First-principles data

monoclinic Cs2UO2Cl4 [C2/m], +4.5% biaxial strain in the (010) plane, other dimensions held by r2SCAN+SOC → energy relative to the unstrained structure 11.05 meV/atom, mean in-plane stress σ_∥ (positive = tensile) 1.132 GPa
triclinic C12H12Cl4N2Ni [P-1] by r2SCAN+D3(BJ) → E_f -0.2 eV per atom
tetragonal K3AlF6 [I4/m] by HSE06 → unit-cell edge length a 6.015 Å, unit cell dimension c 8.720 Å, theoretical density 2.718 g cm⁻³, average nearest-neighbor distance 2.074 Å
monoclinic C10H10Br2N2Pd [C2/m], -3% biaxial strain in the (100) plane by r2SCAN+rVV10 (remark: doubtful) → effective mass of electrons 1.96 m0
tetragonal SrMoO4, at 4 GPa by GLLB-SC → effective mass of electrons 3.20 m0
orthorhombic Cd2Mg3S3Se2 [Imm2] by BEEF-vdW → effective mass of electrons 0.20 m0
MnBeSe2 [I-42d] by HSE06 (remark: not the ground state) → net magnetic moment μ 1.2 μB/atom
tetragonal Ti3MoRu3Co [P4mm], +1% biaxial strain in the (100) plane by r²SCAN → DOS near E_F (about ±0.2 eV) 0.425 states/eV per atom, spin polarization ratio near the Fermi energy 6.85 %, largest atomic spin magnetic moment 1.691 Bohr magnetons
tetragonal TaCo2Ga [P4/mmm] by r²SCAN → calculated energy gap 0.0 eV
orthorhombic Ta3W3Ti2 [Immm], at 16 GPa by HSE06 → volume per atom 16 Å³ per atom
L10 VIr by PBEsol+DMFT → largest lasting magnetic moment of any d shell in the paramagnetic regime 0.320 Bohr magnetons, largest instantaneous d-shell magnetic moment 1.870 Bohr magnetons, mass enhancement factor 1.274
trigonal Zn2Hg2SeTe3 [P3m1] by Stillinger-Weber (force field) → lowest ω_opt(Γ) (< 0 if imaginary) 31.49 1/cm
hexagonal HfCo6Ge6 [P6/mmm] by HSE06 (remark: doubtful: it includes the strain energy of another functional's geometry) → E_f -0.1 eV per atom
cubic HfPd7 [Fm-3m], at 3 GPa by PBEsol → DOS near E_F (about ±0.2 eV) 0.887 states/eV per atom
triclinic C7H5NS5 [P-1], -1.5% uniaxial strain along [100] by rVV10 → effective mass of electrons 1.31 m0
tetragonal Sc2AuAl [P4/mmm] by PBEsol → c44 65.99 GPa
CsReF6 [R-3m] by r²SCAN → net magnetic moment μ 0.2 μB/atom
tetragonal Cu5WSi4 [P4/mmm] by PET-OMat-S (machine-learned potential) (remark: doubtful: the cell is unstable against strain in DFT) → c11 100.7 GPa, c12 185.1 GPa, c13 106.6 GPa, c33 236.6 GPa, c44 22.11 GPa
tetragonal Ni6InGaN [P4_2/mmc] by SCAN+rVV10 → DOS near E_F (about ±0.4 eV) 0.586 states/eV per atom
monoclinic C4H2N10O7 [Pc], at 6 GPa by SOGGA11 → orientationally averaged effective hole mass (harmonic average) 3.257 m0
monoclinic C30H18 [C2/c] by SevenNet-l3i5+D3(BJ) (machine-learned potential) → volume per atom 10 Å³ per atom; vs measured: volume = 10.65 Å³/atom (296 K, diffraction)
orthorhombic Pb2In2O5 [Immm] by GW (G0W0@HSE06) → calculated direct band gap 2.687 eV
tetragonal Mn2B [I4/mcm], -3% uniaxial strain along [100] by WC → DOS near E_F (about ±0.2 eV) 0.842 states/eV per atom
Sr4Ag3Ga [Pmm2], on the lattice of Sr4Zn3Ga by PET-MAD-S 1.6 (machine-learned potential) → bulk modulus B 35 GPa
cubic CaMnF6 [Fm-3m] by PBEsol+U → volume per atom 17 Å³ per atom
tetragonal Ca2V2Ni11Pd [I4/mmm] by SevenNet-0 (machine-learned potential) → E_f -0.1 eV per atom
tetragonal Ba4Mg4AlGa3 [I4mm], -1.5% uniaxial strain along [110] by PBEsol → energy relative to the unstrained structure 0.363 meV/atom, axial stress under uniaxial loading (tensile positive) -0.278 GPa
rhombohedral InTlF6 [R-3], on the lattice of InRhF6 by LDA (remark: doubtful) → orientationally averaged effective hole mass (harmonic average) 2.111 m0
rhombohedral NaUO4 [R-3m], +3.6% biaxial strain in the (0001) plane by OFR2 → volume per atom 14 Å³ per atom; vs measured: unstrained NaUO4 (R-3m): volume = 13.28 Å³/atom (diffraction)
monoclinic GeSi5 [P2/c], +3% biaxial strain in the (001) plane by HSE06 → unit-cell edge length a 5.640 Å, unit-cell parameter b 5.640 Å, unit cell dimension c 8.511 Å, theoretical density 2.770 g cm⁻³, average nearest-neighbor distance 2.393 Å, shortest Ge nearest-neighbour distance 2.426 Å
rhombohedral Y4Zn3Ga [R-3m] by LDA → DOS near E_F (about ±0.2 eV) 0.965 states/eV per atom
tetragonal Ti2WFe3 [P4/mmm] by PBEsol → DOS near E_F (about ±0.2 eV) 0.649 states/eV per atom, spin polarization ratio near the Fermi energy 47.22 %, Hill shear modulus 86.26 GPa, isotropic Young's modulus in the Voigt–Reuss–Hill (VRH) scheme 228.4 GPa, c11 328.0 GPa, c12 115.2 GPa